DFT results

PET-OMat-S (machine-learned potential) predicts that Pd2Sn3Pb (space group Pn-3m) has a ΔEf of -0.30 eV/atom.

r2SCAN+rVV10 predicts that MoS2 (molybdenum(IV) sulfide) (space group C2/m) has a bulk modulus of 55 GPa. As measured, MoS2 (P63/mmc) has a bulk modulus of 53.4 GPa (powder, energy-dispersive synchrotron XRD in a diamond anvil cell).

DFT (LDA) predicts that MoCo4Pt (space group F-43m) (+2% biaxial strain in the (001) plane) has a magnetization M of 0.40 μ_B/atom.

PBEsol+D3 predicts that C4H8Cl2N8Zn (space group P21/c) has a mh* (harmonic average over directions) of 6.599 m₀.

DFT-r2SCAN predicts that La2W2C3 (space group C2/m) has an average W-site bond length (4 nearest neighbors) of 2.073 Å.

rVV10 gives Nb2SSeTe2 (space group P3m1) (P3m1 order with 0% unlike pairs) an average DOS within approximately ±0.4 eV of the Fermi level of 0.787 states/eV per atom.

DSH predicts that ordered Mg0.5Cd0.5Te (space group Amm2) has a theoretical E_gap of 2.55 eV.

DFT-PBEsol gives Fe2Co9Pd (space group P3m1) (-1% uniaxial strain along [0001]) a maximum atom-resolved spin moment of 2.514 μ_B, a strain energy Es of 1.072 meV/atom and a uniaxial stress (tension positive) of -3.452 GPa.